{"formula": "stishovite (SiO₂)", "case": "at 5 GPa", "xc": "rigid-ion Morse (force field)", "remark": "without LO-TO splitting", "ω_max(Γ) [1/cm]": 1057, "lab value": "SiO2 (P42/mnm) at ambient pressure: highest zone-centre phonon 966.2 cm⁻¹ (Raman)"}